DFT results

## sodium tetrathiotantalate in No. 215
LDA results
remark: doubtful: it includes the strain energy of another functional's geometry
formation energy: -1.1 eV per atom

## Ru4MoNb3 in No. 47
LDA results
calculated band gap: 0.0 eV

## HgPb3Se4 in No. 166
HSE06 results
calculated band gap: 0.8 eV

## Cs2PtCl3F3 in Fmm2
PBEsol results
formation energy: -1.8 eV per atom

## PbZrO3 in Pnma, +3% uniaxial strain along [010]
PBE results
remark: doubtful
hole mass (harmonic mean over directions): 0.894 m_e

## Co2FeMn in No. 123
MACE-MPA-0 (machine-learned potential) results
volume: 12 Å³ per atom

## CuP2BiSe6 in P-31c, +0.75% uniaxial strain along [11-20]
revPBE+D3 results
calculated band gap: 0.5 eV
experiment: unstrained CuP2BiSe6 (P-31c): band gap = 1.2 eV (powder, 295 K, diffuse reflectance)

## octalithium stannate in No. 148
SCAN results
mean electron effective mass: 0.62 electron masses